Q: What does linear response in r²SCAN give for Nb$_3$Ni in Pm$\bar{3}$n?
A: The electron-phonon coupling constant λ (r2SCAN) is 0.92.

Q: What does linear response in r²SCAN give for C$_3$Nb$_4$Si MAX phase?
A: The electron-phonon coupling constant λ (r2SCAN) is 0.83.

Q: What does linear response in r²SCAN give for HSTi in P$\bar{6}$m2?
A: The electron-phonon coupling constant λ (r2SCAN) is 0.80.

Q: What does linear response in r²SCAN give for Heusler GaNi$_2$Zr in Fm$\bar{3}$m?
A: The electron-phonon coupling constant λ (r2SCAN) is 1.78.
In the lab, it shows an electron–phonon coupling constant of 0.551 (polycrystal, by McMillan's formula, inverted McMillan formula from Tc and the Debye temperature).